ordered AlAs0.25Sb0.75 [P-4m2, tetragonal] was studied in PBE0, where its calculated smallest direct gap equals 2.188 eV.
Experimentally, unstrained BeO (wurtzite, P63mc) has a band gap of 10.59 eV. Within PBEsol, α-BeO ((0001) plane strained biaxially by -1.5%, remaining dimensions unchanged) is found to have a calculated smallest direct gap of 7.816 eV.
Within PBEsol, Au1 Cs1 [Pm-3m, cubic] (+2.4% equibiaxial strain in (110)) is found to have a calculated smallest direct gap of 1.330 eV.
C1 Ca1 N2 [R-3m, rhombohedral] was studied in PBEsol, where its calculated smallest direct gap equals 4.276 eV.
When unstrained ZnSe (F-43m) is measured, the band gap is 2.82 eV. zinc-blende ZnSe ((001) plane strained biaxially by -2.4%, remaining dimensions unchanged) was studied in HSE06@PBE, where its calculated smallest direct gap equals 2.599 eV.
Al1 B1 N2 [R3m, rhombohedral] (+1.6% equibiaxial strain in (0001)) was studied in LDA, where its calculated smallest direct gap equals 3.905 eV.
Ga1 H1 Sn1 Sr1 [P3m1, trigonal] was studied in HSE06@PBE, where its calculated smallest direct gap equals 1.248 eV.
Within PBEsol, K1 Li1 Se1 [P4/nmm, tetragonal] (+1.5% equibiaxial strain in (110)) is found to have a calculated smallest direct gap of 2.495 eV.
Within PBEsol, Cs2 F6 Ni1 [Fm-3m, cubic] is found to have a calculated smallest direct gap of 1.867 eV.
Mg1 Pb2 S2 Se1 [P-3m1, trigonal] (cell parameters taken from Pb2CdS2Se) was studied in SCAN, where its calculated smallest direct gap equals 1.048 eV.
ordered Ge0.25Si0.75 [Fmm2, orthorhombic] (+2% strain applied along the [100] axis) was studied in PBEsol (remark: doubtful: the gap is so narrow that the bands may be crossed or inverted), where its calculated smallest direct gap equals 0.049 eV.
Measurements on unstrained TiO2 (anatase, I41/amd) find a smallest direct gap of 3.5 eV. Within GW (G₀W₀@PBE), anatase TiO2 [I41/amd] (+2% biaxial strain in the (001) plane, other dimensions held) is found to have a calculated smallest direct gap of 3.764 eV.